First-principles data

TiInNaF6 (P312), Cl on the F site (Cl(F)), 1 in 18
functional: HSE06
lattice parameter a: 5.744 angstrom
mean dopant–nearest-neighbour distance: 2.450 angstrom

Sn2AlZr5 (C2/c)
functional: r2SCAN
lattice parameter a: 12.52 angstrom
unit cell dimension b: 11.23 angstrom
lattice parameter c: 5.540 angstrom

Al3IrMg2 (R-3m), Ag on the Ir site (Ag(Ir)), 1 in 8
functional: r2SCAN
lattice parameter a: 5.266 angstrom
lattice parameter c: 12.57 angstrom
average nearest-neighbor distance at the 6-coordinate dopant site: 2.650 angstrom
change in average atomic volume: 1.024 %

In5Te6 (C2/m)
functional: r2SCAN
lattice parameter a: 7.481 angstrom
unit cell dimension b: 12.94 angstrom
lattice parameter c: 7.500 angstrom

suredaite (SnPbS3)
functional: r²SCAN+rVV10
lattice parameter a: 8.777 angstrom
unit cell dimension b: 3.812 angstrom
lattice parameter c: 14.06 angstrom
expt.: a = 8.738, b = 3.792, c = 14.052 Å (diffraction, on the paper's own axes)

K4PtP2 (R-3m)
functional: r2SCAN
lattice parameter a: 5.541 angstrom
lattice parameter c: 26.60 angstrom

rubidium hexachlorotechnetate (Fm-3m)
functional: r2SCAN
lattice parameter a: 9.911 angstrom

BaNiGa2 (Cmcm), Fe substituting for Ni, 1 in 8
functional: r2SCAN
lattice parameter a: 4.096 angstrom
unit cell dimension b: 12.14 angstrom
lattice parameter c: 7.114 angstrom
average nearest-neighbor distance at the 6-coordinate dopant site: 2.516 angstrom
change in average atomic volume: 0.805 %

ZnCd5S3Te3 (Cm)
functional: r2SCAN
lattice parameter a: 16.16 angstrom
unit cell dimension b: 4.352 angstrom
lattice parameter c: 10.19 angstrom

caesium tetrafluoroaluminate (P-62m), Zn on the Al site (Zn(Al)), 1 in 6
functional: r2SCAN
lattice parameter a: 9.455 angstrom
lattice parameter c: 3.775 angstrom
average nearest-neighbor distance at the 6-coordinate dopant site: 1.926 angstrom
change in average atomic volume: 1.109 %

α-germanium(II) telluride, Re on the Ge site (Re(Ge)), 1 in 27
functional: HSE06
lattice parameter a: 4.156 angstrom
lattice parameter c: 11.01 angstrom
average nearest-neighbor distance at the 6-coordinate dopant site: 2.775 angstrom
change in average atomic volume: -1.653 %

WTaN (P31m), S on the N site (S(N)) (site 2 of 2), 1 in 9
functional: r2SCAN
lattice parameter a: 5.331 angstrom
lattice parameter c: 4.821 angstrom
average nearest-neighbor distance at the 6-coordinate dopant site: 2.393 angstrom
change in average atomic volume: 3.191 %

AuPdCa2, (010)-oriented film, about 9 Å thick (on the ordered crystal's own axes)
functional: PBEsol
lattice parameter a: 5.735 angstrom
unit cell dimension b: 7.794 angstrom
average nearest-neighbour interatomic distance: 2.845 angstrom
vertical distance between the top and bottom atoms: 6.632 angstrom

Ta2Co3 (Fdd2)
functional: r2SCAN
lattice parameter a: 8.323 angstrom
unit cell dimension b: 11.79 angstrom
lattice parameter c: 5.353 angstrom
crystal density: 13.62 g/cm3
average nearest-neighbour interatomic distance: 2.401 angstrom
avg. distance from Ta to its 8 NNs: 2.613 angstrom

BiAuTe (P2_13)
functional: r2SCAN
lattice parameter a: 6.965 angstrom
crystal density: 10.49 g/cm3
average nearest-neighbour interatomic distance: 2.890 angstrom
shortest interatomic distance: 2.889 angstrom

BaAsF (Cmcm)
functional: r2SCAN
lattice parameter a: 4.513 angstrom
unit cell dimension b: 14.75 angstrom
lattice parameter c: 4.331 angstrom
crystal density: 5.329 g/cm3
average nearest-neighbour interatomic distance: 2.599 angstrom
shortest interatomic distance: 2.489 angstrom

Sn3Pt2MgSr2 (Cm), Bi on the Sn site (Bi(Sn)) (site 3 of 3), 1 in 12
functional: r2SCAN
lattice parameter a: 11.61 angstrom
unit cell dimension b: 4.441 angstrom
lattice parameter c: 7.686 angstrom
average nearest-neighbor distance at the 3-coordinate dopant site: 2.902 angstrom
change in average atomic volume: 0.692 %

ordered Sc0.25In0.5Al0.25N (R3m), Zn on the Al site (Zn(Al)), 1 in 4
functional: r2SCAN
lattice parameter a: 3.183 angstrom
lattice parameter c: 30.98 angstrom
average nearest-neighbor distance at the 6-coordinate dopant site: 2.231 angstrom
change in average atomic volume: 0.956 %

Ni2IrRu4 (P3m1), Pt on the Ru site (Pt(Ru)) (site 5 of 8), 12.5% Pt
functional: r2SCAN
lattice parameter a: 2.687 angstrom
lattice parameter c: 29.18 angstrom
average nearest-neighbor distance at the 12-coordinate dopant site: 2.730 angstrom
change in average atomic volume: 1.115 %

GaAl5P6 (P31m)
functional: r2SCAN
lattice parameter a: 6.690 angstrom
lattice parameter c: 6.353 angstrom

GaRh6Zr (P4/mmm)
functional: r2SCAN
lattice parameter a: 5.494 angstrom
lattice parameter c: 3.857 angstrom
crystal density: 11.10 g/cm3
average nearest-neighbour interatomic distance: 2.694 angstrom
avg. distance from Ga to its 12 NNs: 2.711 angstrom

RhRuBa2Ge2 (P-4m2)
functional: PBEsol
lattice parameter a: 4.293 angstrom

orthorhombic barium silicide, Mg on the Si site (Mg(Si)) (site 2 of 3), 1 in 16
functional: r2SCAN
lattice parameter a: 8.959 angstrom
unit cell dimension b: 6.874 angstrom
lattice parameter c: 11.58 angstrom
average nearest-neighbor distance at the 3-coordinate dopant site: 2.683 angstrom
change in average atomic volume: 0.460 %

A15 V3Au (Pm-3n), Zr substituting for V, 1 in 24
functional: r2SCAN
remark: doubtful
lattice parameter a: 4.903 angstrom
average nearest-neighbor distance at the 14-coordinate dopant site: 2.916 angstrom
change in average atomic volume: 3.935 %